{"formula": "MgP", "sg": "Fm-3m, no. 225", "xc": "PBEsol", "mean atomic volume [Å^3/atom]": 18.5}
{"formula": "ordered Mg₀.₂₅Hg₀.₇₅", "sg": "Pm-3m, no. 221", "xc": "r2SCAN", "mean atomic volume [Å^3/atom]": 22.3}
{"formula": "SnCoZr", "sg": "P-62m, no. 189", "measured": "volume = 17.48 Å³/atom (diffraction)", "xc": "r²SCAN+rVV10", "mean atomic volume [Å^3/atom]": 17.5}
{"formula": "Y₃H₂S₂", "sg": "R-3m, no. 166", "xc": "r2SCAN", "mean atomic volume [Å^3/atom]": 17.1}
{"formula": "Mo₂NbN", "sg": "P4/nmm, no. 129", "xc": "r2SCAN", "mean atomic volume [Å^3/atom]": 13.2}
{"formula": "PbSeF₆", "sg": "R-3, no. 148", "xc": "r2SCAN", "mean atomic volume [Å^3/atom]": 13.4}
{"formula": "MgNaF₃", "sg": "P4/mbm, no. 127", "measured": "MgNaF3 (Pnma): volume = 11.20 Å³/atom (175 K, diffraction)", "xc": "r2SCAN", "mean atomic volume [Å^3/atom]": 11.3}
{"formula": "ilmenite TiNiO₃", "sg": "R-3, no. 148", "measured": "volume = 10.08 Å³/atom (diffraction)", "xc": "r²SCAN+U", "mean atomic volume [Å^3/atom]": 10.1}